DFT results

| crystal | symmetry | experiment | method | remark | result |
|---|---|---|---|---|---|
| rubidium gadolinium telluride RbGdTe4 | P4/nbm, #125 | - | r2SCAN+rVV10 | - | magnetization M 0.00 Bohr magnetons per atom |
| potassium ruthenium tantalum oxide K2RuTaO6 | P4/mmm, #123 | - | HSE06 hybrid DFT | - | volumetric mass density 6.25 g/cm^3 |
| WMoI2Br4 | C2 | - | r2SCAN+U | - | magnetization M 0.00 Bohr magnetons per atom |
| Y2Zn3Bi4 | P63/mmc | - | r2SCAN meta-GGA | - | volumetric mass density 7.67 g/cm^3; formation energy ΔEcp relative to the most competing phases 126 meV atom⁻¹; E_coh 2.81 eV/atom; DOS at the Fermi level 0.12 per eV per atom |
| KInI4 | I222 | - | r2SCAN meta-GGA | - | formation energy -1.02 eV/atom |
| Cs2PtBrCl4 | P4/mmm | - | HSEsol | - | volumetric mass density 4.14 g/cm^3 |
| NaIO2F2 | Cmcm, #63 | formation enthalpy -848.7 kJ/mol (298 K, solution calorimetry) | r2SCAN meta-GGA | - | formation energy -1.51 eV/atom |
| LuReO2N2 | Cmcm, #63 | - | DFT (PBE) | - | volumetric mass density 7.37 g/cm^3; formation energy ΔEcp relative to the most competing phases 214 meV atom⁻¹; E_coh 6.25 eV/atom |
| BeB2O4 | P2/c, #13 | - | r2SCAN+rVV10 | - | magnetization M 0.00 Bohr magnetons per atom |
| potassium lutetium iodide K3LuI6 | C2, #5 | - | r2SCAN+rVV10 | - | cell volume per atom 46.1 Å³ per atom |
| cobalt manganese oxide Co3Mn7O16 | Pm, #6 | - | r2SCAN+U | - | formation energy -1.77 eV/atom |
| magnesium chromium arsenide MgCrAs | P4/nmm, #129 | - | r2SCAN meta-GGA | - | max. atomic moment 3.38 μ_B; μ_0M_s 0.00 T; absolute DOS spin polarization at EF 0.0 %; energy of the lowest non-ferromagnetic order relative to the ferromagnetic state -438 meV per magnetic atom |
| Mn2CrHf2N5 | R3m | - | HSE06+D3 | - | magnetization M 0.00 Bohr magnetons per atom |
| rubidium praseodymium telluride RbPrTe4 | P4/nbm, #125 | - | DFT (PBE) | 4f levels left out | calculated Eg (direct) 0.97 eV |
| NaZrNSe | Pmmn, #59 | - | G0W0@r2SCAN | - | smallest direct quasiparticle gap from G0W0 on top of r2SCAN 2.53 eV; ΔEg (direct minus fundamental, G0W0 from r²SCAN) 0.00 eV |
| magnesium indium iodide MgInI4 | P222, #16 | - | r2SCAN+rVV10 | - | formation energy -0.83 eV/atom |